[HSE06@PBE] Na3PS4 (I-43m): calculated band gap = 3.3 eV [lab value: Na3PS4 (P-421c): band gap = 4.05 eV (powder, UV-vis diffuse reflectance)]
[HSE06+D3(BJ)] hexagonal Gd2O3, -3% [1-100] uniaxial strain: calculated band gap = 5.5 eV [lab value: unstrained Gd2O3 (Ia-3): band gap = 5.2 eV]
[WC] Sn2WSiO8 (R3m), at 1 GPa: calculated band gap = 1.5 eV
[HSE03] K2CdH2Br2 (P4/mmm): calculated band gap = 1.2 eV
[GGA-PBE] orthorhombic InCrO3 (Pna21), AFM, alternating (010) planes: calculated band gap = 0.6 eV
[HSE06@PBE] hexagonal SiO2 (P6222): calculated band gap = 7.6 eV [lab value: SiO2 (amorphous, fused silica): band gap = 9.0 eV (298 K)]
[PBE+D3(BJ)] trigonal ordered Sn0.8Si0.2Se2 (P-3m1): calculated band gap = 0.2 eV
[r²SCAN] tetragonal Na2SrSiS4 (I-42m): calculated band gap = 3.6 eV [lab value: Na2SrSiS4 (trigonal): band gap = 3.87 eV]
[r²SCAN] monoclinic MnSb2S4 (C2/m): calculated band gap = 1.1 eV [lab value: MnSb2S4 (phase not stated): band gap = 1.0 eV (600 to 750 K, thermal gap, electrical conductivity)]
[GGA-PBE] ZrSSe, two-dimensional crystal: calculated band gap = 0.9 eV
[RPBE] HfMo2IrO8 (C2/m): calculated band gap = 0.0 eV
[HSE06@PBE] orthorhombic ZrS2 (Pca21), uniaxially strained by +1.5% along [100], zero transverse strain: calculated band gap = 1.9 eV [lab value: unstrained ZrS2 (phase not stated): band gap = 1.68 eV (indirect)]
[GGA-PBE] orthorhombic MnFeNi2 (Pmmm), -2.4% [001] uniaxial strain: calculated band gap = 0.0 eV
[MS2] cubic PbTiO3: calculated band gap = 1.9 eV
[WC] orthorhombic Fe4Ni (Fmmm), ε_biax = +2% in the (001) plane: calculated band gap = 0.0 eV
[HSE06@PBE] rhombohedral ordered Sn1.5Ge1.5N4 (R3): calculated band gap = 1.5 eV
[GW (G0W0@PBE)] ferroelectric LiNbO3, ε_biax = +2.4% in the (11-20) plane: calculated band gap = 5.0 eV [lab value: unstrained LiNbO3 (R3c): band gap = 4.19 eV (ultraviolet reflectivity)]
[GGA-PBEsol] hexagonal CeIr3B2 (P6/mmm), lattice fixed to that of LuIr3B2: calculated band gap = 0.0 eV [lab value: unstrained CeIr3B2 (phase not stated): band gap = 0 eV (a metal, no gap)]
[GGA-PBEsol] half-Heusler NiZnSb, +0.5% [111] uniaxial strain: calculated band gap = 0.0 eV
[LDA] orthorhombic TiTaGe2 (Amm2): calculated band gap = 0.0 eV
[mBJ] Ga5AlAs6 (Cm), +1% biaxial strain in the (001) plane, other dimensions held: calculated band gap = 1.4 eV
[HSE06@PBE] Lu2CdS4 thiospinel, ε_biax = +0.8% in the (001) plane: calculated band gap = 2.1 eV [lab value: unstrained Lu2CdS4 (Fd-3m): band gap = 2.5 eV (powder, 300 K, optical)]
[SCAN] tetragonal TaMoC2 (P4/mmm): calculated band gap = 0.0 eV
[TPSS] monoclinic Si4GeCSn2 (Cm): calculated band gap = 0.0 eV